formula & symmetry & system & functional & remark & result & experimental value \\
\hline
SrZn2Sb2 & P-3m1 & at 8 GPa & PET-MAD-S 1.6 (machine-learned potential) & - & mean atomic volume 23.8 Å3/atom & SrZn2Sb2 (P-3m1) at ambient pressure: volume 27.06 Å³/atom (diffraction) \\
rhombohedral germanium monotelluride & - & - & PBE & - & lowest ω$_{opt}$(Γ) (< 0 if imaginary) 89.64 cm-1 & - \\
YNiGa$_3$ & No. 65 & - & PBEsol & - & crystal density 6.748 g/cm³; average nearest-neighbor distance ⟨d$_{NN}$⟩ 2.515 angstrom; a 4.069 angstrom; lattice parameter b 23.11 angstrom; unit-cell edge length c 3.734 angstrom; Ga-site bond length averaged over the 3 nearest neighbours 2.453 angstrom & - \\
Cr$_2$WMoN$_4$ & No. 156 & - & PET-OMat-S (machine-learned potential) & - & E$_{form}$ -0.49 eV per atom & - \\
cadmium(II) chloride & - & 2D form & PBEsol & without LO-TO splitting & highest phonon wavenumber at q = 0 (without LO–TO splitting) 234 cm-1 & - \\
AlGa$_3$O$_6$ & No. 8 & (010) plane strained biaxially by +2% & PBEsol & - & elastic strain energy 8.578 meV/atom; average in-plane stress (tensile positive) 7.257 GPa & - \\
Ba$_2$ZrTiO$_6$ & No. 123 & - & SevenNet-l3i5 (machine-learned potential) & - & lowest ω$_{opt}$(Γ) (< 0 if imaginary) -303.3 cm-1 & - \\
simple cubic silicon & - & P = 10 GPa & PBEsol & - & density of states N(E) averaged over approximately E$_F$ ± 0.2 eV 0.396 states/eV per atom; mean carrier speed at the Fermi energy 13.39 10⁵ m/s & - \\
CdHg$_4$ZnTe$_6$ & No. 8 & - & HSE03 & - & calculated band-gap energy 0.43 eV & - \\
Ge$_5$Si & No. 156 & - & PBEsol & - & lowest ω$_{opt}$(Γ) (< 0 if imaginary) 54.90 cm-1 & - \\
AgZn$_2$Sn & No. 216 & - & PBEsol & - & mean carrier speed at the Fermi energy 11.05 10⁵ m/s & - \\
SnSiGeO$_6$ & No. 1 & (001) plane strained biaxially by -1.5% & r2SCAN & - & longest Ge bond length in the first coordination shell 1.752 angstrom; ε$_⊥$ (normal to the (001) plane) 0.721 % & - \\
TiZrO4 & Cmmm & - & r2SCAN & doubtful: it includes the strain energy of another functional's geometry & E$_{form}$ -3.51 eV per atom & TiZrO4 (Pbcn): formation enthalpy -2024.1 kJ/mol (298 K) \\
TiPtSi & No. 62 & - & PBE & - & mean atomic volume 15.0 Å3/atom & - \\
Sb2Se3 & C2/m & at 2 GPa & PBE+D3(BJ) & - & mean atomic volume 24.6 Å3/atom & Sb2Se3 (Pnma) at ambient pressure: volume 26.92 Å³/atom (diffraction) \\
tetragonal silver(I) iodide & - & (001) plane strained biaxially by -1.5% & GFN1-xTB (tight binding) & doubtful: it relaxed to a cell whose proportions differ from the given one's by over 8% & mean atomic volume 31.1 Å3/atom & unstrained AgI (P6mm): volume 34.45 Å³/atom (diffraction) \\
WTaTe$_4$ & No. 187 & - & rev-vdW-DF2 & - & crystal density 9.250 g/cm³; average nearest-neighbor distance ⟨d$_{NN}$⟩ 2.770 angstrom; a 3.604 angstrom; unit-cell edge length c 13.96 angstrom; Ta-site bond length averaged over the 6 nearest neighbours 2.792 angstrom & - \\
TlCu$_2$Br$_3$ & No. 63 & cell parameters taken from CsCu$_2$Br$_3$ & PBEsol & - & electron effective mass 0.33 m0 & - \\
AuAg$_3$In & No. 160 & (0001) plane strained biaxially by +0.75% & r2SCAN & - & average in-plane stress (tensile positive) 0.822 GPa & - \\
In$_2$Ga$_3$AlSb$_6$ & No. 8 & - & SevenNet-l3i5 (machine-learned potential) & - & mean atomic volume 32.2 Å3/atom & - \\
ScTaInC & P-6m2 & - & PET-OMat-S (machine-learned potential) & - & bulk modulus B 116 GPa & - \\
lithium gallium oxide & No. 123 & - & LDA & - & a 2.911 angstrom; unit-cell edge length c 3.769 angstrom; crystal density 5.651 g/cm³; average nearest-neighbor distance ⟨d$_{NN}$⟩ 1.885 angstrom; shortest Li nearest-neighbour distance 1.885 angstrom; longest Li bond length in the first coordination shell 2.058 angstrom & LiGaO2 (orthorhombic, class 2mm, Pna21): density 4.19 g/cm³ \\
alpha-stannous oxide & No. 129 & - & rev-vdW-DF2 & - & mean atomic volume 17.9 Å3/atom & volume 17.46 Å³/atom (diffraction) \\
hexagonal tungsten mononitride & No. 187 & (0001) plane strained biaxially by +3% & CHGNet 0.3.0 (machine-learned potential) & - & elastic strain energy 18.61 meV/atom; average in-plane stress (tensile positive) 9.301 GPa & - \\
Cu$_2$TlSe$_2$ & No. 139 & - & LAK & - & density of states N(E) averaged over approximately E$_F$ ± 0.2 eV 0.464 states/eV per atom & - \\
Ge3Si & P3m1 & +2.4% uniaxial strain along [11-20] & Tersoff (force field) & - & mean atomic volume 22.3 Å3/atom & - \\
wurtzite magnesium selenide & - & - & r2SCAN & - & mean atomic volume 26.3 Å3/atom & - \\
KNbSe$_3$ & No. 160 & - & MACE-MPA-0 (machine-learned potential) & doubtful: the cell is unstable against strain in DFT & c$_{11}$ 46.05 GPa; c$_{12}$ 32.37 GPa; c$_{13}$ 16.77 GPa; c$_{33}$ 37.01 GPa; c$_{44}$ -8.52 GPa & - \\
K$_2$InGaSe$_4$ & No. 121 & - & LDA & - & hole effective mass m$_h$* harmonically averaged over directions 0.729 m0 & - \\
WMoS$_2$Te$_2$ & No. 156 & (0001) plane strained biaxially by -1% & PET-OMAD-S+D3(BJ) (machine-learned potential) & - & mean atomic volume 19.1 Å3/atom & - \\
Cu$_2$CoNi & No. 10 & - & WC & - & density of states N(E) averaged over approximately E$_F$ ± 0.2 eV 1.054 states/eV per atom; mean carrier speed at the Fermi energy 2.521 10⁵ m/s; spin polarization P close to the Fermi level -64.25 %; largest atomic spin magnetic moment 1.677 Bohr magnetons & - \\
ilmenite-type zinc metagermanate & No. 148 & - & PBEsol & - & calculated lowest direct band-gap energy E$_{dir}$ 2.496 eV & - \\